{"compound": "orthorhombic GaFeO₃", "method": "r²SCAN", "cell volume per atom [Å³/atom]": 10.4}
{"compound": "yttrium copper germanide (Y₂CuGe₆)", "space_group": "Amm2", "method": "r²SCAN", "cell volume per atom [Å³/atom]": 19.4}
{"compound": "barium lanthanum ruthenium oxide (Ba₂LaRuO₆)", "space_group": "P2₁", "method": "r²SCAN", "cell volume per atom [Å³/atom]": 16.0, "measured": "Ba2LaRuO6 (P-1): volume = 15.59 Å³/atom (diffraction)"}
{"compound": "Ti₃Co₅Al₃ intermetallic", "space_group": "Imm2", "method": "PBE", "cell volume per atom [Å³/atom]": 13.1}
{"compound": "copper molybdenum oxide (Cu₂MoO₄)", "space_group": "C2/c", "method": "r2SCAN+rVV10", "cell volume per atom [Å³/atom]": 12.1}
{"compound": "iron hydride (Fe₂H)", "space_group": "P4̄m2", "method": "r²SCAN", "cell volume per atom [Å³/atom]": 8.7}
{"compound": "vanadium rhenium chloride (VReCl₆)", "space_group": "P3̄1m", "method": "r2SCANh", "cell volume per atom [Å³/atom]": 26.2}
{"compound": "manganese platinum arsenide (MnPtAs)", "space_group": "Pmmn", "method": "r²SCAN", "cell volume per atom [Å³/atom]": 16.7}
{"compound": "CrLi₂S₂Cl", "space_group": "R3̄m", "method": "r²SCAN", "cell volume per atom [Å³/atom]": 16.0}
{"compound": "cesium mercury arsenide (CsHg₄As₃)", "space_group": "P4/mmm", "method": "r²SCAN", "cell volume per atom [Å³/atom]": 28.4}
{"compound": "lithium scandium bromide (LiScBr₂)", "space_group": "P6₃/mmc", "method": "r²SCAN", "cell volume per atom [Å³/atom]": 20.7}
{"compound": "Li₄Sn intermetallic", "space_group": "R3̄m", "method": "r²SCAN", "cell volume per atom [Å³/atom]": 18.0}
{"compound": "LiNi₂Sn intermetallic", "space_group": "Fm3̄m", "method": "r²SCAN", "cell volume per atom [Å³/atom]": 13.1, "measured": "volume = 13.25 Å³/atom (diffraction)"}
{"compound": "B2 TiCo", "space_group": "Pm-3m", "system": "no spin", "method": "r²SCAN", "cell volume per atom [Å³/atom]": 12.8}
{"compound": "V3B2", "space_group": "P4/mbm", "method": "r²SCAN", "cell volume per atom [Å³/atom]": 9.8, "measured": "volume = 10.02 Å³/atom (diffraction)"}
{"compound": "RbGaBr4", "space_group": "Pnma", "method": "HSEsol", "cell volume per atom [Å³/atom]": 36.0}
{"compound": "potassium iron sulfide (K₃Fe₄S₆)", "space_group": "Fmm2", "method": "r²SCAN", "cell volume per atom [Å³/atom]": 22.7}
{"compound": "Lu2Hf2BS3", "space_group": "R-3m", "system": "no spin", "method": "PBE", "cell volume per atom [Å³/atom]": 17.7}
{"compound": "titanium nickel arsenide (TiNiAs)", "space_group": "Pnma", "method": "PBE", "cell volume per atom [Å³/atom]": 13.9}
{"compound": "NO₃Cl", "space_group": "P2₁", "method": "rev-vdW-DF2", "cell volume per atom [Å³/atom]": 17.0}
{"compound": "SrGe₂Br₆", "space_group": "R3", "method": "optB88-vdW", "cell volume per atom [Å³/atom]": 33.4}
{"compound": "francium sodium lanthanum chloride (Fr₂NaLaCl₆)", "space_group": "Fm3̄m", "method": "r2SCAN0", "cell volume per atom [Å³/atom]": 33.7}
{"compound": "rubidium nickel arsenide (Rb₂NiAs₂)", "space_group": "Pnma", "method": "r²SCAN", "cell volume per atom [Å³/atom]": 30.2}
{"compound": "yttrium uranium sulfide (Y₂U₂S₃)", "space_group": "R3̄m", "method": "HSE06", "cell volume per atom [Å³/atom]": 19.7}